Ni₃Co₂Fe [C2/m], at 20 GPa / PBEsol / density of states at the Fermi level: 1.049 states/eV per atom / spin polarisation near the Fermi level: -66.46 % / largest spin moment on one atom: 2.507 μB
ordered AlAs₀.₅Sb₀.₅ [P4̄m2] / revPBE / lowest optical phonon at the zone centre (negative if imaginary): 81.00 cm⁻¹
SrSnS3 [Pnma], +4.5% uniaxial strain along [100] / PBEsol / mean electron mass: 0.55 electron masses
SnGeTe4, sheet / PBE / mean distance to the nearest neighbour: 2.866 Å / height between the outermost atoms: 3.578 Å / lattice constant a: 3.955 Å / lattice constant b: 6.960 Å / mean distance from the Te site to its 3 nearest neighbours: 2.898 Å
ZnSiO₃ [Pmn2₁] / HSE06 / theoretical smallest direct gap: 4.440 eV
Ga₂Cr₃W₃ [Pmm2] / PBE / density of states within about 0.2 eV of the Fermi level: 0.627 states/eV per atom
ReSTe [P6₃mc] / PBE+D3(BJ) / volume: 19.8 Å³ per atom [experimental value: ReSTe (F-43m): volume = 21.19 Å³/atom (diffraction)]
ZnCuMg [Imma], uniaxial strain ε = +2% along [100] / PBEsol / density of states within about 0.2 eV of the Fermi level: 0.245 states/eV per atom / uniaxial stress, positive in tension: 3.007 GPa
PbNi₃Rb₂F₁₂ [R3̄m] / PBE+U / volume: 16.8 Å³ per atom
high cristobalite (SiO₂) / rev-vdW-DF2 / theoretical smallest direct gap: 6.720 eV [experimental value: SiO2 (P42/mnm): optical gap = 8.75 eV (single crystal, 290 K, optical absorption threshold)]
cubic perovskite PbRbBr₃ / revPBE+D3(BJ) / energy of formation: -1.48 eV per atom
Pt₃Co₃Mn₂ [Pmm2] / PET-OMat-S (machine-learned potential) / shear modulus (Hill average): 80.66 GPa / Young's modulus (Hill average): 185.2 GPa / Poisson's ratio (Hill average): 0.148 / longitudinal speed of sound in a polycrystal: 3.761 km/s / transverse speed of sound in a polycrystal: 2.418 km/s / elastic Debye temperature: 335.2 K
Ca2AgSn [Amm2], -1.2% biaxial strain in the (100) plane / PBEsol / lattice constant a: 4.821 Å / lattice constant b: 3.861 Å / lattice constant c: 11.48 Å / density: 4.766 g/cm³ / mean distance to the nearest neighbour: 3.048 Å / shortest distance from Sn to its first shell of neighbours: 2.922 Å
NbTaK₂O₆ [Fm3̄m] / PBE / volume: 13.1 Å³ per atom
NbTa₂Ge₆ [C222], (010) biaxial strain, ε = +3% / WC / density of states within about 0.2 eV of the Fermi level: 0.398 states/eV per atom
CoAuIn3 [P3m1] / PBEsol / density of states within about 0.2 eV of the Fermi level: 0.319 states/eV per atom
MoFe₇ [Im3̄m] / PBEsol (remark: doubtful) / density: 8.856 g/cm³ / mean distance to the nearest neighbour: 2.456 Å / lattice constant a: 5.673 Å / mean distance from the Mo site to its 8 nearest neighbours: 2.456 Å
ordered Ta₁.₅Nb₁.₅Sb [Pmm2] / WC (remark: doubtful) / density of states within about 0.2 eV of the Fermi level: 0.429 states/eV per atom
wurtzite MgO [P63mc], +1.5% biaxial strain in the (11-20) plane / SCAN / theoretical smallest direct gap: 4.163 eV [experimental value: unstrained MgO (Fm-3m): band gap = 7.6 eV]
Nb₅SiC₆ [P31m] / revTPSS / density of states within about 0.4 eV of the Fermi level: 0.370 states/eV per atom
Ta₂FeCuO₇ [C2] / PBEsol / energy of formation: -2.07 eV per atom
AgCuAl4 [P4/mmm] / MACE-MPA-0 (machine-learned potential) / lowest optical phonon at the zone centre (negative if imaginary): 74.18 cm⁻¹
C₅Si₇ [Cm] / PET-MAD-S 1.6 (machine-learned potential) / bulk modulus: 159 GPa
NbPtAl2 [I-4m2] / revPBE / energy of formation: -0.53 eV per atom
Na₂BaS₂ [P3̄m1] / r2SCAN+D3(BJ) / energy of formation: -1.80 eV per atom
BaCdF4 [R-3m] / PBEsol / lattice constant a: 4.130 Å / lattice constant c: 19.73 Å / density: 5.568 g/cm³ / mean distance to the nearest neighbour: 2.388 Å
BiPb₂ScO₆ [Pmm2] / MACE-MPA-0+D3(BJ) (machine-learned potential) / energy of formation: -1.81 eV per atom
Al3GaAs4 [P-43m], +4.5% biaxial strain in the (111) plane, other dimensions held / PBE / mean electron mass: 0.05 electron masses
wurtzite InP [P63mc] / TASK / hole mass (harmonic mean over directions): 0.277 m_e [experimental value: InP (P63mc): hole mass = 0.25 m_e (nanostructure, in the basal plane, magneto-photoluminescence up to 29 T)]
Sn₂Pb₂Ag [Ccc2] / PET-OMAD-S (machine-learned potential) / energy of formation: 0.03 eV per atom
AlRu₂Mo [Fm3̄m], at 3 GPa / revPBE / density of states within about 0.2 eV of the Fermi level: 0.960 states/eV per atom / mean Fermi velocity: 2.372 10⁵ m/s
HgAuNa [P6̄m2] / SevenNet-0 (machine-learned potential) / bulk modulus: 28 GPa